First-principles data

rigid-ion Morse (force field) predicts that Sr3CaGe2O8 (Amm2) has an average volume per atom of 12.8 Å3/atom. r2SCAN+D3(BJ) predicts that HfZr2STe5 (Cm) has an average volume per atom of 29.8 Å3/atom. HSE gives V4Mo2MnFe (Pmm2) an average volume per atom of 12.8 Å3/atom. CHGNet 0.3.0 (machine-learned potential) gives RhSn2 (I4/mcm) an average volume per atom of 20.5 Å3/atom. Experiment gives it a volume of 19.37 Å³/atom (diffraction). vdW-DF2 predicts that BaSrSn4O6 (Amm2) has an average volume per atom of 21.8 Å3/atom. MACE-MPA-0 (machine-learned potential) predicts that orthorhombic Al3N2As (Cmc21, #36) has an average volume per atom of 13.7 Å3/atom. HSE predicts that tetragonal BiSbO4 (I41/a, #88) has an average volume per atom of 13.6 Å3/atom. In experiments on BiSbO4 (C2/c), the volume is 12.86 Å³/atom (293 K, diffraction). r²SCAN gives rhombohedral V7W6 (R-3m, #166) an average volume per atom of 14.5 Å3/atom.